{"compound": "Ba2BrIO", "space_group": "C2/m", "method": "SevenNet-l3i5 (machine-learned potential)", "shear modulus (VRH average) [GPa]": 4.98, "aggregate Young's modulus Y (VRH) [GPa]": 13.56, "VRH Poisson's ratio": 0.362, "polycrystalline longitudinal sound velocity [km s⁻¹]": 2.380, "polycrystalline shear wave velocity [km s⁻¹]": 1.106, "ΘD (elastic) [K]": 107.9}
{"compound": "gray As", "system": "-3% axial strain in the [11-20] direction", "experimental value": "unstrained As (Cmce): band gap 0.29 eV (quoted from a scanning tunnelling study)", "method": "HISS", "computed VBM–CBM gap [eV]": 0.00}
{"compound": "Al9Ni2Ti", "space_group": "P-1", "method": "DFT-r2SCAN", "K0 [GPa]": 116}
{"compound": "GeInS", "space_group": "R-3m", "method": "vdW-DF2", "mean atomic volume [Å^3/atom]": 28.8}
{"compound": "CdS2Sn", "space_group": "Amm2", "method": "r²SCAN-L", "remark": "doubtful: it includes the strain energy of another functional's geometry", "formation enthalpy [eV/atom]": -0.47}
{"compound": "AuPt", "space_group": "P4/nmm", "method": "DFT (LDA)", "mean atomic volume [Å^3/atom]": 15.8}
{"compound": "As4Hg2SiSn", "space_group": "I-4", "system": "under biaxial strain of +2% in the (001) plane, other dimensions fixed", "method": "DFT-PBEsol", "remark": "without LO-TO splitting", "highest-frequency Γ mode without LO–TO splitting [cm⁻¹]": 338}
{"compound": "AgFeSe2", "space_group": "I-42d", "system": "on the lattice of AgFeS2", "method": "DFT-HSE06", "lowest Γ-point phonon frequency excluding acoustic modes (imaginary reported as negative) [cm⁻¹]": -37.59}
{"compound": "AlN3ScY", "space_group": "P3m1", "system": "+0.8% axial strain in the [1-100] direction", "method": "PBEsol on HSE06 bands + SOC", "directionally averaged electron mobility at room temperature [cm² V⁻¹ s⁻¹]": 510.1, "electron mobility parallel to the applied stress at room temperature [cm² V⁻¹ s⁻¹]": 511.1, "mean transverse electron mobility (⊥ to the loading axis, 300 K) [cm² V⁻¹ s⁻¹]": 509.7, "orientation-averaged mobility of holes at room temperature [cm² V⁻¹ s⁻¹]": 330.9, "μp (∥ stress, 300 K) [cm² V⁻¹ s⁻¹]": 229.4, "mean hole mobility transverse to the applied stress at room temperature [cm² V⁻¹ s⁻¹]": 381.6}
{"compound": "CaF6Ni", "space_group": "R-3", "system": "+4.5% axial strain in the [1-100] direction", "method": "r²SCAN+rVV10", "mean atomic volume [Å^3/atom]": 12.5}
{"compound": "CoSiTi", "space_group": "P4/nmm", "system": "at 5 GPa", "method": "DFT (LDA)", "mean atomic volume [Å^3/atom]": 12.3}
{"compound": "Hf2RuZn", "space_group": "Fm-3m", "method": "DFT-r2SCAN", "density of states N(E) averaged over approximately EF ± 0.2 eV [states/eV per atom]": 0.464, "⟨vF⟩ [10⁵ m/s]": 4.237}
{"compound": "AsIn2O8V", "space_group": "Amm2", "method": "optB88-vdW", "directionally averaged hole effective mass (harmonic mean) [mₑ]": 2.071}
{"compound": "B19 MoPt", "system": "+3.6% shear deformation between [010] and [001]", "method": "DFT-r2SCAN", "computed VBM–CBM gap [eV]": 0.00}
{"compound": "HfPt2Zn", "space_group": "P4/mmm", "method": "OFR2", "remark": "doubtful", "⟨vF⟩ [10⁵ m/s]": 4.388}
{"compound": "CNNb2Ta2", "space_group": "P3m1", "system": "ε_biax = +2% in the (11-20) plane", "method": "HSE12s+SOC", "density of states N(E) averaged over approximately EF ± 0.2 eV [states/eV per atom]": 0.337, "strain energy per atom [meV atom⁻¹]": 17.80, "mean biaxial stress (tension positive) [GPa]": 10.40}
{"compound": "F5K2NaOTi", "space_group": "I4mm", "method": "TM", "remark": "doubtful: the cell isn't fully relaxed", "computed VBM–CBM gap [eV]": 4.11}
{"compound": "As3Ga3InSb", "space_group": "Amm2", "method": "EV93", "directionally averaged hole effective mass (harmonic mean) [mₑ]": 0.081}
{"compound": "Ga2H2Sr", "space_group": "P-3m1", "method": "optB88-vdW", "density of states N(E) averaged over approximately EF ± 0.2 eV [states/eV per atom]": 0.049}
{"compound": "CoO8S2Sr", "space_group": "C2/m", "method": "PET-OMat-S (machine-learned potential)", "shear modulus (VRH average) [GPa]": 28.17, "aggregate Young's modulus Y (VRH) [GPa]": 71.95, "VRH Poisson's ratio": 0.277, "polycrystalline longitudinal sound velocity [km s⁻¹]": 5.162, "polycrystalline shear wave velocity [km s⁻¹]": 2.866, "ΘD (elastic) [K]": 397.5}
{"compound": "ordered MgS0.4Te0.6", "space_group": "I-4m2", "method": "DFT-r2SCAN", "computed minimum direct band gap [eV]": 2.917}
{"compound": "CHf2In", "space_group": "R-3m", "experimental value": "CHf2In (P63/mmc): density 11.57 g/cm³ (theoretical density from lattice parameters)", "method": "DFT-r2SCAN", "density [g/cm^3]": 11.43, "nearest-neighbor distance averaged over all atoms [Å]": 2.484, "unit cell dimension a [Å]": 3.314, "length of lattice vector c [Å]": 22.16, "d_min(In–any atom) [Å]": 3.127}
{"compound": "Al3Cd3OS2Sb3", "space_group": "Cm", "method": "vdW-DF3-opt1", "computed VBM–CBM gap [eV]": 0.00}
{"compound": "GeIrLiZr", "space_group": "F-43m", "method": "DFT-HSE06", "computed VBM–CBM gap [eV]": 2.32}